Compound & Space group & Functional & Remark & Bulk modulus [GPa] & observed \\
\hline
SnSi$_{4}$Ge$_{4}$C & Cm, monoclinic & PET-OMAD-S (machine-learned potential) & - & 83 & - \\
CuAu-ordered copper indium diselenide & - & LDA & - & 69 & CuInSe2 (chalcopyrite, I-42d): bulk modulus = 48 GPa \\
LiGaSe2 & R3m & PET-OMAD-S+D3(BJ) (machine-learned potential) & - & 40 & - \\
Pt-Fe-Co-Ni compound PtFeCo$_{3}$Ni$_{3}$ & C2/m, monoclinic & EAM (force field) & - & 185 & - \\
ZrHf$_{2}$CN$_{2}$ & Pm, monoclinic & PET-OMat-S (machine-learned potential) & - & 240 & - \\
cadmium zinc selenide CdZnSe$_{2}$ & Pmc2$_{1}$, orthorhombic & GGA-PBEsol & - & 58 & - \\
Zn$_{3}$STe$_{2}$ & P3m1, trigonal & GGA-PBEsol & - & 56 & - \\
LaSi$_{2}$NbO$_{8}$ & I-4m2, tetragonal & MACE-MPA-0 (machine-learned potential) & - & 163 & - \\
titanium platinum silicide TiPtSi$_{2}$ & Pmc2$_{1}$, orthorhombic & GGA-PBE & - & 148 & - \\
indium gallium nitride In$_{2}$Ga$_{3}$N$_{5}$ & C2, monoclinic & GGA-PBEsol & - & 165 & - \\
Cu-Ni-Al compound CuNi$_{11}$Al$_{4}$ & Pm-3m, cubic & EAM (force field) & - & 110 & - \\
HfBaCCl & R3m, rhombohedral & PET-OMat-S (machine-learned potential) & - & 67 & - \\
Ge$_{11}$Si & P3m1, trigonal & GGA-PBEsol & - & 70 & - \\
copper aluminum ditelluride & P3m1, trigonal & GGA-PBEsol & - & 55 & - \\
NbMnGe4 & C2/m & MACE-MPA-0 (machine-learned potential) & - & 91 & - \\
Lu-Zr-Pt-Au compound LuZrPtAu$_{3}$ & Cm, monoclinic & SevenNet-l3i5 (machine-learned potential) & - & 129 & - \\
CaAgAs & P-62m & GGA-PBEsol & - & 70 & - \\
Si$_{2}$COS & Cc, monoclinic & MACE-MPA-0 (machine-learned potential) & - & 49 & - \\
cobalt nickel tin sulfide Co$_{2}$NiSn$_{2}$S$_{2}$ & C2/m, monoclinic & PET-OMat-S (machine-learned potential) & - & 92 & - \\
Ge7Si5 & C2 & GFN1-xTB (tight binding) & - & 75 & - \\
LaMg2In9 & P-3m1 & PET-OMAD-S (machine-learned potential) & - & 43 & - \\
Pb$_{4}$SSe$_{2}$Te & Pmmm, orthorhombic & PET-OMat-S (machine-learned potential) & - & 44 & - \\
WSi3C4 & P3m1 & PET-MAD-S 1.6 (machine-learned potential) & - & 221 & - \\
Ti$_{2}$Ni$_{2}$GePt & Pmn2$_{1}$, orthorhombic & SevenNet-l3i5 (machine-learned potential) & doubtful: it relaxed to a cell whose proportions differ from the given one's by over 8% & 154 & - \\
wolframite indium tantalate & - & GGA-PBEsol & - & 181 & bulk modulus = 179 GPa (powder, X-ray diffraction under pressure) \\
Tl$_{3}$AsSeS$_{2}$ & Cm, monoclinic & GGA-PBE & - & 12 & - \\
B$_{4}$PN$_{3}$ & P-43m, cubic & GFN1-xTB (tight binding) & - & 293 & - \\
BiSn$_{2}$Sr$_{4}$SbP$_{4}$ & I4mm, tetragonal & GGA-PBE & - & 42 & - \\
Al$_{4}$SiO$_{8}$ & C2/m, monoclinic & rigid-ion Morse (force field) & - & 203 & Al4SiO8 (mullite, Pbam): bulk modulus = 166.5 GPa (single crystal, 298 K, derived from single-crystal elastic constants, resonant ultrasound spectroscopy) \\
Al$_{2}$GaIn$_{2}$AsSb$_{4}$ & C2, monoclinic & PET-OMAD-S (machine-learned potential) & - & 49 & - \\
Mn2SiGe & P21 & PET-OMat-S (machine-learned potential) & - & 111 & - \\
ThAsTe & P4/nmm & GGA-PBEsol & - & 85 & - \\